DFT results

As measured, AgAl (R-3m) has a volume of 17.18 Å³/atom (diffraction).
Task: estimate the DFT-r2SCAN result for AgAl (space group R3̄m, #166) (R3̄m before relaxation).
Answer: volume 16.5 Å^3/atom

Q: What does rigid-ion Morse (force field) give for ordered Mg₀.₅Zn₀.₅O (space group P3m1, #156) (+3% equibiaxial strain in (0001)) (remark: doubtful: it relaxed to a cell whose proportions differ from the given one's by over 8%)?
A: The volume is 10.6 Å^3/atom.

As measured, unstrained KHF2 (I4/mcm) has a volume of 13.68 Å³/atom (diffraction).
Task: estimate the DFT-PBE result for potassium bifluoride (space group I4/mcm, #140) (+2.4% equibiaxial strain in (110)).
Answer: volume 14.8 Å^3/atom

As measured, unstrained Al4C3 (R-3m) has a volume of 11.42 Å³/atom (diffraction).
Q: What does CHGNet 0.3.0 (machine-learned potential) give for rhombohedral aluminum carbide (space group R3̄m, #166) (-3% equibiaxial strain in (0001))?
A: The volume is 11.2 Å^3/atom.

Q: What does PET-MAD-S 1.6+D3(BJ) (machine-learned potential) give for ScInN2 (space group R-3m)?
A: The volume is 11.8 Å^3/atom.

Q: What does SevenNet-0 (machine-learned potential) give for Fe₄Co₃Ni (space group Cmmm, #65) (uniaxial strain ε = +0.75% along [010]) (remark: doubtful: it relaxed to a cell whose proportions differ from the given one's by over 8%)?
A: The volume is 11.5 Å^3/atom.

Task: estimate the PBE+rVV10L result for ordered SrZr₀.₅Ti₀.₅O₃ (space group P4mm, #99).
Answer: volume 13.4 Å^3/atom

Q: What does DFT-PBEsol give for SrGa2HfO6 (space group Imm2)?
A: The volume is 11.2 Å^3/atom.

When NaMgF3 (Pnma) is measured, the volume is 11.23 Å³/atom (225 K, diffraction).
Task: estimate the DFT (LDA) result for neighborite (sodium magnesium fluoride).
Answer: volume 10.7 Å^3/atom

Task: estimate the Stillinger-Weber (force field) result for ordered CdSe₀.₅Te₀.₅ (space group R3m, #160).
Answer: volume 30.7 Å^3/atom

In the lab, Ge (Fd-3m) shows a volume of 22.63 Å³/atom (diffraction).
Task: estimate the PW91 result for germanium-I.
Answer: volume 23.9 Å^3/atom

Q: What does DFT-PBEsol give for BaCdAs₂O₇ (space group P1̄, #2) (-1.5% equibiaxial strain in (001))?
A: The volume is 14.4 Å^3/atom.

As measured, FeS (P4/nmm) has a volume of 17.03 Å³/atom (298 K, diffraction).
Task: estimate the DFT (LDA) result for FeS (space group P4/nmm).
Answer: volume 15.0 Å^3/atom

Q: What does DFT-PBEsol give for SrSbP (space group P4/nmm, #129) (+2.4% equibiaxial strain in (001))?
A: The volume is 29.3 Å^3/atom.

Task: estimate the revTPSS result for FeRe2CSn (space group P4/mmm) (remark: not the ground state).
Answer: volume 13.2 Å^3/atom

Q: What does MACE-MPA-0+D3(BJ) (machine-learned potential) give for GeSi2O6 (space group C222) (+3% biaxial strain in the (001) plane)?
A: The volume is 14.9 Å^3/atom.

Task: estimate the DFT-PBEsol result for Sc₂InC (space group P6₃/mmc, #194) (remark: doubtful).
Answer: volume 18.0 Å^3/atom

Task: estimate the PET-OMat-S (machine-learned potential) result for ordered Sn₀.₄Si₀.₆ (space group Cm, #8) (-2% equibiaxial strain in (001)).
Answer: volume 25.3 Å^3/atom

Task: estimate the DFT-PBE result for HfTaNb2Si4 (space group Pmmm) (at 20 GPa).
Answer: volume 14.7 Å^3/atom

Q: What does MEAM (force field) give for Co2Cu (space group I4/mcm) (at 9 GPa)?
A: The volume is 12.0 Å^3/atom.

Experiment gives CuInS2 (I-42d) a volume of 21.04 Å³/atom (diffraction).
Q: What does PBE+D3 give for chalcopyrite copper indium sulfide (space group I4̄2d, #122)?
A: The volume is 21.3 Å^3/atom.

Q: What does DFT-PBE give for OsNi₂Si (space group Fm3̄m, #225)?
A: The volume is 12.0 Å^3/atom.

Experimentally, unstrained TiS2 (P-3m1) has a volume of 19.14 Å³/atom (diffraction).
Q: What does PBE+D3(BJ) give for titanium disulfide (space group P3̄m1, #164) (+1.5% equibiaxial strain in (0001))?
A: The volume is 18.4 Å^3/atom.

Task: estimate the DFT-PBEsol result for HfSn₂GeO₈ (space group Pmmm, #47) (+0.8% equibiaxial strain in (100)).
Answer: volume 11.8 Å^3/atom